DFT-r2SCAN gives rhombohedral YOF (R-3m) a band gap's slope at 300 K of -0.90 meV/K, a band gap's zero point shift of -734 meV, a band gap's shift at 300 K of -860 meV, a band gap's change from 0 to 300 K of -126 meV and a mean electronic permittivity of 3.20.
DFT-r2SCAN gives Sr3HoRhO6 (R-3c) (at 300 K) a lattice thermal conductivity of 5.4 W/(m K), an isotopically pure lattice thermal conductivity of 5.5 W/(m K), a lattice thermal conductivity in 100 nm grains of 3.8 W/(m K), a lattice thermal diffusivity of 2.2 mm²/s, an isochoric heat capacity of 2.44 MJ/(m³ K) and a heat capacity weighted anharmonic linewidth percent of frequency of 1.7.
r2SCAN+rVV10 gives rhombohedral SbI3 an energy of formation of -0.4 eV per atom. In the lab, SbI3 (R-3) shows a formation enthalpy of -100.4 kJ/mol (298 K).
HSE06 + SOC predicts that holes in the valence band of trigonal BaCa2Bi2 (P-3m1) has a highest power factor over relaxation time (300 K) of 7.4 ×10¹⁰ W/(m K² s), a highest power factor over relaxation time (600 K) of 21 ×10¹⁰ W/(m K² s) and a highest power factor over relaxation time (900 K) of 31 ×10¹⁰ W/(m K² s).
DFT-r2SCAN predicts that monoclinic IrP2 (P21/c) (remark: without LO-TO splitting) has a top optical phonon of 526 cm⁻¹.
HSE06 + SOC predicts that holes in the valence band of orthorhombic LaTaO4 (Pbca) has a Seebeck coefficient at 900 K (doping 1e+18 per cm³) of 789 μV/K, a Seebeck coefficient at 900 K (doping 1e+19 per cm³) of 591 μV/K, a Seebeck coefficient at 900 K (doping 1e+20 per cm³) of 394 μV/K and a Seebeck coefficient at 900 K (doping 1e+21 per cm³) of 206 μV/K.
DFT-r2SCAN predicts that P 2p in orthorhombic ZrFeP (Pnma) (reference: CoP, in space group 62) has a binding energy from the Fermi level of 129.09 eV, a binding energy shift of -0.41 eV, an initial state part of the shift of -0.72 eV and a screening part of the shift of 0.31 eV.
HSE06 + SOC predicts that tetragonal RuBi4I2 (I4/m) has a undoped conductivity over relaxation time (a, 600 K) of 0.0037 ×10¹⁸ per Ω m s, a undoped conductivity over relaxation time (a, 900 K) of 0.089 ×10¹⁸ per Ω m s, a undoped conductivity over relaxation time (c, 600 K) of 0.0041 ×10¹⁸ per Ω m s and a undoped conductivity over relaxation time (c, 900 K) of 0.093 ×10¹⁸ per Ω m s.
DFT-HSE06 gives Si 2p3/2 in wurtzstannite Cu2ZnSiSe4 a binding energy from the valence band top of 100.78 eV.
DFT-r2SCAN predicts that hexagonal Hf2Se (P63/mmc) has a resistivity rise at 300 K of 0.35 % per K, a resistivity at 77 K of 12 μΩ cm, a resistivity of 8nm wire along best of three axes at 300 K of 75 μΩ cm, a current weighted mean free path at 300 K of 5.6 nm, a Drude lifetime at 300 K of 16 fs and an electronic thermal conductivity by Wiedemann Franz at 300 K of 12 W/(m K).
DFT-r2SCAN gives hexagonal LaSeF (P-6m2) (remark: signs depend on the cell's orientation) a Pockels coefficient (r22) of -6.81 pm/V.
r2SCAN+U and HSE06 gives hexagonal AuVS2 (P63/mmc) a strongest infrared line of 347 cm-1, a strongest infrared line's intensity of 154 km/mol, a total infrared intensity of 342 km/mol and a highest polar longitudinal frequency of 457 cm-1.
DFT-r2SCAN predicts that BaAgAuF6 (C2) (remark: signs depend on the cell's orientation) has a second-harmonic coefficient (d16) of -7.31 pm/V, a second-harmonic coefficient (d22) of 4.54 pm/V, a second-harmonic coefficient (d23) of 1.60 pm/V and a second-harmonic coefficient (d14) of -0.48 pm/V.
DFT-r2SCAN predicts that tetragonal LiGeBO4 (I-4) has an energy of formation of -2.3 eV per atom.
DFT-r2SCAN predicts that trigonal SrPdTeO6 (P312) has a rms displacement at 298 K (O, c) of 0.094 Å and a rms displacement at 298 K (O, perpendicular to c) of 0.085 Å.
HSE06 + SOC predicts that conduction electrons in orthorhombic Al4CO4 (Cmc21) has a Seebeck coefficient at 300 K (doping 1e+18 per cm³) of -374 μV/K, a Seebeck coefficient at 300 K (doping 1e+19 per cm³) of -186 μV/K and a Seebeck coefficient at 300 K (doping 1e+20 per cm³) of -55 μV/K.
DFT-r2SCAN gives brannerite-type ZnV2O6 an electron Frohlich coupling of 3.46, an electron polaron binding of 222 meV, an electron polaron mass of 6.1 m_e, a hole Frohlich coupling of 2.61, a hole polaron binding of 173 meV and a hole polaron mass of 2.7 m_e.
r2SCAN + SOC gives electrons in RbCu3S2 (C2/m) (remark: The undoped crystal's own electrons and holes change the coefficient by 10 μV/K or more up to 10¹⁸ per cm³ at 900 K, and the second set's often at heavier doping and lower temperature too. Those values hang on the gap, and on giving electrons and holes the same relaxation time. r2SCAN usually makes a gap too narrow. HSE06 gives these bands a gap of 1.54 eV) a Seebeck coefficient at 600 K (doping 1e+18 per cm³) of -430 μV/K, a Seebeck coefficient at 600 K (doping 1e+19 per cm³) of -239 μV/K and a Seebeck coefficient at 600 K (doping 1e+20 per cm³) of -91 μV/K.
r2SCAN+rVV10 and r2SCAN gives orthorhombic Ag2SnSe2S (Cmc21) a largest shear thickness coupling k2 of 2.7 %, a largest clamped film e31f of 0.35 C/m² and a largest harvesting figure of 1.0 GPa.
r2SCAN+rVV10 gives tetragonal Sr4GeS5 (I4) (remark: has imaginary modes; without LO-TO splitting) a top optical phonon of 273 cm⁻¹.
DFT-r2SCAN gives trigonal AgScSe2 (P-3m1) (remark: without LO-TO splitting) a top optical phonon of 266 cm⁻¹.
DFT-r2SCAN predicts that orthorhombic ZnGaON (Pca21) has a mean phonon frequency (Zn) of 185 cm-1, a mean phonon frequency (Ga) of 243 cm-1, a mean phonon frequency (O) of 447 cm-1 and a mean phonon frequency (N) of 601 cm-1.
DFT-r2SCAN gives Ni 2p in hexagonal Ni3N (reference: NiAl, in space group 221) a binding energy from the Fermi level of 852.44 eV, a binding energy shift of -0.36 eV, an initial state part of the shift of -0.09 eV and a screening part of the shift of -0.28 eV.
DFT-r2SCAN gives SrMgPt (Pnma) a rms displacement along one axis at 0 K (Sr) of 0.044 Å, a rms displacement along one axis at 0 K (Mg) of 0.060 Å and a rms displacement along one axis at 0 K (Pt) of 0.037 Å.
r2SCAN + SOC gives conduction electrons in Ruddlesden–Popper Nd2Ti2O5S2 (remark: The undoped crystal's own electrons and holes change the coefficient by 10 μV/K or more up to 10¹⁸ per cm³ at 900 K, and the second set's often at heavier doping and lower temperature too. Those values hang on the gap, and on giving electrons and holes the same relaxation time. r2SCAN usually makes a gap too narrow. In the DFT code and without spin-orbit coupling, HSE06 gives these bands a gap of 2.02 eV) a Seebeck coefficient at 300 K (doping 1e+18 per cm³) of -567 μV/K, a Seebeck coefficient at 300 K (doping 1e+19 per cm³) of -369 μV/K, a Seebeck coefficient at 300 K (doping 1e+20 per cm³) of -177 μV/K and a Seebeck coefficient at 300 K (doping 1e+21 per cm³) of -33 μV/K.
HSE06 + SOC gives conduction electrons in orthorhombic RbNa2BO3 (Pmmn) a highest power factor over relaxation time (300 K) of 2.9 ×10¹⁰ W/(m K² s), a highest power factor over relaxation time (600 K) of 8.1 ×10¹⁰ W/(m K² s) and a highest power factor over relaxation time (900 K) of 15 ×10¹⁰ W/(m K² s).
r2SCAN+U predicts that clinopyroxene CaCoGe2O6 has a vibrational free energy (50 K) of 70 meV/atom, a vibrational free energy (100 K) of 69 meV/atom, a vibrational free energy (200 K) of 60 meV/atom, a vibrational free energy (298 K) of 45 meV/atom, a vibrational free energy (600 K) of -39 meV/atom and a vibrational free energy (1000 K) of -205 meV/atom.
DFT-r2SCAN gives the Hg 4f core level of cinnabar-type HgSe (P3221) (reference: mercury, in space group 166) a binding energy from the valence band top of 99.71 eV, a binding energy shift of -0.19 eV, an initial state part of the shift of -0.76 eV and a screening part of the shift of 0.56 eV.
DFT-r2SCAN predicts that orthorhombic Ca3SnF2 (Cmcm) (remark: has imaginary modes) has a most imaginary phonon frequency of -14 cm-1 and a highest phonon frequency of 407 cm-1.
DFT-r2SCAN predicts that rhombohedral Gd3InO6 (R-3) has a mean linear thermal expansion at 300 K of 6.4 ppm/K, a mean linear thermal expansion from 300 to 1000 K of 7.5 ppm/K, a fully quasi harmonic thermal expansion at 300 K of 6.6 ppm/K, a mean Gruneisen parameter at 300 K of 1.22, a thermal pressure at 300 K of 2.8 MPa/K and a zero point swelling of 0.57 % of volume.
DFT-r2SCAN gives tetragonal MgIn2GeN4 (I-42m) an electronic permittivity of 6.08, an ionic permittivity of 4.63, a refractive index of 2.47, a birefringence of 0.030, a reflectance below the gap of 0.179 and an electronic polarisability of 16.3 Å³ per formula unit.
r2SCAN+rVV10 gives BiSbOS2 (P4/nmm) (remark: has imaginary modes; without LO-TO splitting) a top optical phonon of 495 cm⁻¹.